DFT results

RPBE run on Mg2NiZn2Ge in No. 12 finished: DFT (RPBE) adsorption energy for H* = -0.03 eV
HSE06 run on Na2CaAl2SiO4(PO4)2 in No. 142 finished: computed minimum direct band gap = 7.26 eV
HSE06 run on ordered In1.5Ga0.5O3 in No. 33 finished: heat of formation = -1.7 eV per atom
r²SCAN+rVV10 run on Y3Ge4Br in No. 59 finished: average volume per atom = 22 Å^3/atom
PBEsol run on PdIn7V7O28(SO4) in No. 1 finished: average volume per atom = 13 Å^3/atom
r²SCAN run on 3C-aluminium nitride finished: average volume per atom = 10 Å^3/atom; vs measured: AlN (P63mc): volume = 10.43 Å³/atom (diffraction)
r²SCAN+rVV10 run on Ti5Re3Cd2 in No. 99 finished: average volume per atom = 16 Å^3/atom
r²SCAN+rVV10 run on MgSnTe2 in P-3m1 finished: net spin moment = 0.0 Bohr magnetons per atom
r²SCAN+rVV10 run on Ba2InN in No. 63 finished: mass density = 5.68 g/cm³, formation energy with respect to competing phases = 82 meV/atom, cohesive energy of the solid = 3.57 eV per atom, D(E_F) = 0.43 per eV per atom
r²SCAN run on (112) ThNiIrGa2 surface in No. 129 (remark: on (112), C next to Th, H to Ir and Th) finished: CH4 dissociation barrier starting from the gas-phase molecule at the r2SCAN level = 0.84 eV, r2SCAN activation energy for dissociation of adsorbed CH4 = 1.09 eV, r²SCAN transition state energy for dissociative chemisorption of CH4 = 0.84 eV, r2SCAN energy of CH4 fragments coadsorbed on neighboring sites = 0.28 eV
r²SCAN run on In31Bi29O in Cm, (001) surface (remark: on the InBi14 side of (001), O next to In, H to O) finished: r2SCAN energy of H2O fragments coadsorbed on neighboring sites = -0.68 eV
r²SCAN run on BaZrTeO6 in No. 149, neutral oxygen monovacancy, μ_O at the O-rich limit finished: energy of formation = 3.2 eV
r²SCAN+rVV10 run on MgSnSe3 in No. 70 finished: average volume per atom = 25 Å^3/atom
r²SCAN run on Ti3VO6 in No. 7 finished: average volume per atom = 10 Å^3/atom
r²SCAN run on Er3Zn4Si4 in No. 42 finished: heat of formation = -0.5 eV per atom
r²SCAN run on delta-AuSn finished: shear modulus = 23 GPa, Young modulus = 64 GPa; vs measured: Young's modulus = 87 GPa (nanoindentation)
r²SCAN run on Co2AlSb in No. 123 (remark: the magnetic order is undecided) finished: net spin moment = 0.0 Bohr magnetons per atom
HSE06 run on Li2Ag4Be3Ge3S12 in No. 7 finished: heat of formation = -0.7 eV per atom
r²SCAN run on Be7HgPo4Te4 in No. 5 finished: heat of formation = -0.3 eV per atom
r²SCAN+rVV10 run on La3BiS2 in No. 164 finished: average volume per atom = 29 Å^3/atom
a search for surface states (r²SCAN+rVV10) run on CuBe2AlTe4 in I-4 finished: surface band gap (semilocal DFT) = 1.30 eV
r²SCAN+rVV10 run on Ba2Mg8Mn3Rh6Pd6 in No. 166 finished: heat of formation = -0.5 eV per atom
r²SCAN run on TaWCoPb in No. 139 finished: mass density = 13.70 g/cm³, formation energy with respect to competing phases = 121 meV/atom, cohesive energy of the solid = 5.85 eV per atom, D(E_F) = 0.40 per eV per atom
PBEsol run on (010) TaZnGa2 surface in No. 65 finished: surface energy per unit area = 1.5 J m-2
r²SCAN run on (010) Sr2Ca3C3P2 surface in No. 62 (remark: on (010), N next to Ca and Sr, H to P) finished: r2SCAN energy of NH3 fragments coadsorbed on neighboring sites = -1.14 eV
r²SCAN+rVV10 run on Nb4Mo10P7S14 in No. 174 finished: net spin moment = 0.0 Bohr magnetons per atom
r²SCAN run on ScCoC2 in No. 38 finished: mass density = 5.10 g/cm³, formation energy with respect to competing phases = 2 meV/atom, cohesive energy of the solid = 6.35 eV per atom, D(E_F) = 0.36 per eV per atom
r²SCAN run on CuGaPb2 in No. 140 finished: mass density = 10.02 g/cm³, formation energy with respect to competing phases = 148 meV/atom, cohesive energy of the solid = 3.00 eV per atom, D(E_F) = 0.44 per eV per atom
HSE06 run on NaScTe2 in No. 166 finished: computed E_gap = 1.5 eV; vs measured: band gap = 1.2 eV (powder, optical absorption)
r²SCAN run on FeCoAl2 in No. 123 finished: mass density = 5.97 g/cm³, formation energy with respect to competing phases = 44 meV/atom, cohesive energy of the solid = 4.49 eV per atom, D(E_F) = 0.44 per eV per atom
HSE06 run on Ra2SnO4 in No. 139 finished: computed minimum direct band gap = 4.30 eV, computed band gap with SOC = 3.86 eV, mass density = 8.71 g/cm³, formation energy with respect to competing phases = -40 meV/atom
r²SCAN+rVV10 run on CaO2 (calcium dioxide) in No. 15 finished: shear modulus = 56 GPa, Young modulus = 144 GPa